Simulation summary

Task: estimate the DFT-r2SCAN result for Fe4Co3NiAl8 (Pm-3m).
Answer: atomic volume 11.4 Å³/atom

Task: estimate the DFT-r2SCAN result for BaSr3S6 (Imm2).
Answer: atomic volume 26.4 Å³/atom

Q: What does DFT-PBE give for NbW2Mo2 (Cm)?
A: The atomic volume is 16.3 Å³/atom.

Task: estimate the DFT-PBEsol result for SiO2 (Pna21).
Answer: atomic volume 15.0 Å³/atom
Measurements on SiO2 (P3221) find a volume of 12.58 Å³/atom (298 K, diffraction).

Q: What does MACE-MPA-0 (machine-learned potential) give for W3Ge2Si4 (C2/m)?
A: The atomic volume is 14.1 Å³/atom.

Q: What does SevenNet-l3i5 (machine-learned potential) give for Ni2Cu3 (C2/m)?
A: The atomic volume is 11.3 Å³/atom.

Task: estimate the DFT-r2SCAN result for CsCl-type ScCu.
Answer: atomic volume 16.9 Å³/atom
As measured, it has a volume of 17.26 Å³/atom (diffraction).

Q: What does DFT-r2SCAN give for ordered In0.2Al0.8P0.5As0.5 (Cm)?
A: The atomic volume is 22.6 Å³/atom.

Task: estimate the LAK result for Te3Se5 (Pm-3m).
Answer: atomic volume 27.2 Å³/atom

Q: What does DFT (LDA) give for YScAl2N4 (P1)?
A: The atomic volume is 10.5 Å³/atom.

Task: estimate the r²SCAN+D3(BJ) result for Sn2GeSe6 (C2/m).
Answer: atomic volume 25.3 Å³/atom

Task: estimate the PET-MAD-S 1.6 (machine-learned potential) result for Li4CdP2 (R-3m).
Answer: atomic volume 19.2 Å³/atom